Computed values

| Formula | Symmetry | System | Functional | Remark | Result | lab value |
|---|---|---|---|---|---|---|
| Rh2CuSi | Fm-3m | Mn substituting for Cu, 1 in 8 | r2SCAN+rVV10 | - | ΔE_sub -0.8 eV | - |
| rhombohedral TaW | R3, no. 146 | - | r2SCAN | - | mass density 17.56 g/cm³; average nearest-neighbour interatomic distance 2.644 angstrom; length of lattice vector a 7.312 angstrom; lattice parameter c 8.941 angstrom; mean Ta–neighbor distance (12 nearest neighbors) 2.951 angstrom; mean W–neighbor distance (12 nearest neighbors) 2.947 angstrom | - |
| CaLaS2 | - | (110) film, about 12 Å thick ({100} on the underlying cubic axes), with Sr for the outermost Ca | MS0 | - | DOS within ~0.2 eV of E_F 0.332 states/eV per atom | - |
| monoclinic Au₇Ag₃ | C2/m, no. 12 | - | r2SCAN | - | mass density 16.19 g/cm³; average nearest-neighbour interatomic distance 2.885 angstrom; mean Ag–neighbor distance (12 nearest neighbors) 2.912 angstrom | - |
| L12 MnNi₃ | Pm3̄m, no. 221 | - | AM05 | - | DOS within ~0.4 eV of E_F 1.212 states/eV per atom; spin polarization near E_F 26.10 %; largest local magnetic moment (spin contribution) 2.961 Bohr magnetons | ordered moment 3.2 μB (for Mn, ordered alloy) |
| triclinic La₆PtSe₃S₂ | P1̄, no. 2 | - | MS-PBEl | - | DOS within ~0.4 eV of E_F 0.583 states/eV per atom | - |
| hexagonal VNi₃ | P6₃/mmc, no. 194 | (0001) slab, 8.2-Å-thick slab | vdW-DF-cx | doubtful: it includes the strain energy of another functional's geometry | γ_surf 2.8 J m-2 | - |
| rhombohedral MgLaPd₂ | R3̄m, no. 166 | - | HISS | - | calculated energy gap 0.0 eV | - |
| tetragonal Sr₄Mg₃Al | P4/mmm, no. 123 | - | PBEsol | - | atomic volume 34 Å^3/atom | - |
| tetragonal Sn₄GeTe₅ | I4, no. 79 | (100) slab, 14.7-Å-thick slab | LDA | - | ionization potential (IP) 4.7 eV | - |
| tetragonal Mg₃RhCu₂ | P4/mmm, no. 123 | (110) slab, 6.6-Å-thick slab | PET-OMAD-S (machine-learned potential) | - | γ_surf 1.2 J m-2 | - |
| tetragonal NbVGe₂Sb₂ | P4mm, no. 99 | substitutional Sc impurity at the Nb site (Sc_Nb), substitution level 1/4 | PBEsol+DMFT | - | largest persistent d-electron local moment in the paramagnet 0.243 Bohr magnetons; largest unscreened (instantaneous) d-shell local moment 1.901 Bohr magnetons | - |
| Ir₃Co | - | film with its surfaces parallel to the (100) planes, with a thickness of about 8 Å | PBEsol+DMFT | - | largest persistent d-electron local moment in the paramagnet 1.133 Bohr magnetons; largest unscreened (instantaneous) d-shell local moment 1.746 Bohr magnetons; m*/m_band 1.593 | - |
| hexagonal TiNbGaC | P6₃mc, no. 186 | substitutional Al impurity at the Ga site (Al_Ga), 25% Al-doped | r2SCAN | - | DOS within ~0.4 eV of E_F 0.324 states/eV per atom | - |
| FeSbSe | P21/c | (010) surface, 12.1 Å film | r2SCAN | - | average nearest-neighbour interatomic distance 2.370 angstrom; distance between the top and bottom atomic planes of the slab 10.97 angstrom; minimum nearest-neighbour distance 2.258 angstrom | - |
| monoclinic Au₂Zn₂Al | P2/c, no. 13 | - | BEEF-vdW | - | DOS within ~0.4 eV of E_F 0.294 states/eV per atom | - |
| Ca4Bi2Sb | I-42d | neutral Bi vacancy, 28-atom cell, from the pure elements | PET-MAD-S 1.6 (machine-learned potential) | - | formation enthalpy 1.0 eV | - |
| orthorhombic MgNiO₂ | Pmmm, no. 47 | substitutional Cu impurity at the Ni site (Cu_Ni), substitution level 1/8 | HSE06 | - | ΔE_sub 2.1 eV | - |
| Co₂Si₃ | - | film with its surfaces parallel to the (0001) planes, with a thickness of about 9 Å | TM | - | DOS within ~0.2 eV of E_F 0.685 states/eV per atom | - |
| tetragonal RuRh₈ | I4/mmm, no. 139 | (100) slab, 12.0-Å-thick slab | HSE06 | - | DOS within ~0.2 eV of E_F 0.773 states/eV per atom | - |
| L12 TiAl3 | Pm-3m | Zr substituting for Ti, 1 in 8 | N12-SX | - | DOS within ~0.4 eV of E_F 0.406 states/eV per atom | - |
| monoclinic Sr₂Cr₃As₂O₂ | C2, no. 5 | - | r2SCAN | - | DOS within ~0.4 eV of E_F 0.332 states/eV per atom; spin polarization near E_F 23.05 %; largest local magnetic moment (spin contribution) 3.282 Bohr magnetons | Sr2Cr3As2O2 (I4/mmm): ordered moment 2.19 μB (for Cr, 4 K, neutron powder diffraction) |
| FeTi2O5 | P-1 | - | r2SCAN | - | length of lattice vector a 5.101 angstrom; b 5.639 angstrom; lattice parameter c 7.087 angstrom | - |
| tetragonal CrHfCN | P4/mmm, no. 123 | substitutional F impurity at the C site (F_C), substitution level 1/8 | r2SCAN | - | DOS within ~0.4 eV of E_F 0.219 states/eV per atom; total magnetization of the cell 0.001 Bohr magnetons; largest local magnetic moment (spin contribution) 3.079 Bohr magnetons | - |